Simulation summary

As measured, TiO2 (P42/mnm) has a smallest direct gap of 3.2 eV (rutile). Within GW (G₀W₀@PBEsol), rutile titania in P4_2/mnm is found to have a calculated smallest valence-to-conduction band gap at the same k-point of 3.265 eV.

Within HSE06, Cd4TeSe3 in P-43m is found to have a calculated smallest valence-to-conduction band gap at the same k-point of 1.452 eV.

MgH4ZnO4 in P2/m ((100) biaxial strain, ε = -2.4%) was studied in PBE+D4, where its calculated smallest valence-to-conduction band gap at the same k-point equals 3.146 eV.

Within PBEsol, GeSi3O8 in C2/m (at 6 GPa) is found to have a calculated smallest valence-to-conduction band gap at the same k-point of 4.117 eV.

In experiments on MgTe (zincblende, F-43m), the band gap is 3.4 eV (direct, low temperature). B8 magnesium telluride was studied in HSE06@PBE, where its calculated smallest valence-to-conduction band gap at the same k-point equals 2.826 eV.

CdHgZn6S8 in P3m1 was studied in LDA, where its calculated smallest valence-to-conduction band gap at the same k-point equals 0.683 eV.

A 2D form of Mo2S3Se (strained +0.5% along both in-plane axes) was studied in revPBE, where its calculated smallest valence-to-conduction band gap at the same k-point equals 1.698 eV.

AuSi2N3 in Cmc2_1 ((100) biaxial strain, ε = +2.4%) was studied in rSCAN, where its calculated smallest valence-to-conduction band gap at the same k-point equals 2.002 eV.

TiSn3S3Se5 in P3m1 was studied in HSE03, where its calculated smallest valence-to-conduction band gap at the same k-point equals 0.946 eV.

Sc2AlN3 in I4/mmm was studied in optB86b-vdW, where its calculated smallest valence-to-conduction band gap at the same k-point equals 0.377 eV.

Within GW (G₀W₀@PBE), KMgAs in P4/nmm is found to have a calculated smallest valence-to-conduction band gap at the same k-point of 1.887 eV.

In the lab, CdTe (P63mc) shows a band gap of 1.47 eV (film, UV-Vis absorption). Within LDA, wurtzite CdTe in P63mc is found to have a calculated smallest valence-to-conduction band gap at the same k-point of 0.684 eV.

Al3InN4 in Pm-3m (at 6 GPa) was studied in r2SCAN, where its calculated smallest valence-to-conduction band gap at the same k-point equals 4.414 eV.

Experiment gives Ge2SSe (alloy, Pnma) a smallest direct gap of 1.38 eV (polarised absorption and photoreflectance). Within GW (G₀W₀@PBE), Ge2SSe in P2_1/m is found to have a calculated smallest valence-to-conduction band gap at the same k-point of 1.411 eV.

Within PBE+D3(BJ), 3R-MoSSe ((0001) biaxial strain, ε = -1%) is found to have a calculated smallest valence-to-conduction band gap at the same k-point of 1.793 eV.

Within HSE06@PBE, Hf4SO7 in P1 (under uniaxial strain of +1% in the [010] direction) is found to have a calculated smallest valence-to-conduction band gap at the same k-point of 4.847 eV.